First-principles data

[PBE] LuSI (space group P4₂/mmc): density = 5.76 g/cm³, energy above competing phases = 39 meV/atom, cohesive energy = 4.57 eV/atom [experiment: LuSI (hexagonal): density 5.7 g/cm³ (X-ray density)]
[HSE06] Rb₂As₂Te (space group P2₁): formation energy = -0.6 eV/atom
[r2SCAN] Mn2CoSnN (space group P4/mmm): density = 7.70 g/cm³, cohesive energy = 4.03 eV/atom, states at Fermi level = 0.49 per eV per atom
[r2SCAN] barium copper chromium telluride BaCuCrTe₃ (space group Cmcm) (remark: the magnetic order is undecided): largest atomic moment = 3.41 μB, magnetisation = 0.21 T, size of the spin polarisation at Fermi level = 59 %, lead of parallel spins over the best other order = 0.6 meV per magnetic atom
[r2SCAN] Zr2NiRh5B2 (space group I4/mmm): density = 9.49 g/cm³, cohesive energy = 6.25 eV/atom, states at Fermi level = 0.597 per eV per atom
[r2SCAN] intermetallic Ru₂CuBe₃ (space group P3̄m1), spin polarisation off: bulk modulus = 209 GPa
[RPBE] calcium thulium nickel germanide CaTmNiGe₃ (space group Cmmm), compare: mixture (remark: 4f levels left out): volume in RPBE = 20.93 Å³ per atom, formation energy in RPBE = -0.592 eV per atom
[r2SCAN] sodium copper iron selenide NaCuFe₂Se₄ (space group P2₁): volume = 23 Å³/atom
[r2SCAN] barium manganese oxide BaMnO₄ (space group Pnma): volume = 15 Å³/atom [experiment: volume 15.10 Å³/atom (diffraction)]
[r²SCAN+rVV10] palladium platinum selenide PdPt₃Se₄ (space group Cmmm): formation energy = -0.3 eV/atom
[vdW-DF-cx] Mg(OH)2·H2O (space group P1): magnetic moment = 0.0 μB/atom
[r2SCAN] intermetallic Lu₆Co₆Ni₁₆Al (space group P3m1): formation energy = -0.2 eV/atom
[r2SCAN] intermetallic MgPd₂Ag (space group I4/mmm): magnetic moment = 0.0 μB/atom
[r²SCAN+U] potassium iron titanium oxide KFe₃TiO₇ (space group P312): largest atomic moment = 3.94 μB, magnetisation = 0.00 T, lead of parallel spins over the best other order = -248 meV per magnetic atom
[r²SCAN+rVV10] lithium lutetium phosphide Li₂Lu₃P₄ (space group R3̄m): formation energy = -1.4 eV/atom
[r2SCAN] sodium chromium oxide Na₂CrO₃ (space group Fddd): largest atomic moment = 1.68 μB, magnetisation = 0.00 T, lead of parallel spins over the best other order = -14 meV per magnetic atom
[PBE] Hg2Ge2B4O11 (space group C2): density = 1.74 g/cm³, cohesive energy = 5.31 eV/atom
[r2SCAN] potassium copper fluoride K₂Cu₃F₁₁ (space group Immm): volume = 13 Å³/atom
[r2SCAN] intermetallic Gd₆CoBi₂ (space group P6̄2m): density = 9.17 g/cm³, energy above competing phases = -8 meV/atom, cohesive energy = 4.28 eV/atom, states at Fermi level = 0.93 per eV per atom
[r2SCAN] rhombohedral LaOF: magnetic moment = 0.0 μB/atom
[DD-r²SCANH with spin-orbit coupling] potassium nickel platinum sulfide K₂NiPt₂S₄ (space group Fmmm): excess of the least direct gap over the band gap by DD-r2SCANH = 0.02 eV
[r²SCAN+U] AgCrF5 (space group C2/c) (remark: the magnetic order is undecided): largest atomic moment = 2.28 μB, magnetisation = 0.25 T
[HISS] intermetallic LiGaSn (space group P6₃mc): calculated band gap by HISS = 0.00 eV
[r2SCAN] cesium calcium yttrium bromide Cs₂CaYBr₆ (space group R3m): volume = 37 Å³/atom
[HSE06] barium technetium oxide Ba₂TcO₄ (space group C2/m): magnetic moment = 0.0 μB/atom
[HSE06] thallium gold iodide TlAuI₂ (space group I4/mcm): calculated band gap = 2.5 eV
[r²SCAN+rVV10] KVMoF6 (space group Pmmm): largest atomic moment = 2.20 μB, magnetisation = 0.00 T, lead of parallel spins over the best other order = -111 meV per magnetic atom
[r²SCAN+U] barium nickel fluoride BaNiF₅ (space group Immm): volume = 13 Å³/atom
[r²SCAN+rVV10] cesium lutetium sulfide CsLuS₂ (space group R3̄m): density = 5.66 g/cm³, cohesive energy = 5.00 eV/atom
[r²SCAN+rVV10] intermetallic Ni₃Tl (space group I4/mmm): density = 10.61 g/cm³, energy above competing phases = 178 meV/atom, cohesive energy = 4.09 eV/atom, states at Fermi level = 0.74 per eV per atom
[r2SCAN] cubic perovskite SnSrO₃: calculated band gap = 2.2 eV [experiment: SnSrO3 (Pnma): band gap 4.16 eV]
[r2SCAN] sodium zinc arsenide NaZn₄As₃ (space group R3̄m): shear modulus = 30 GPa, Young's modulus = 75 GPa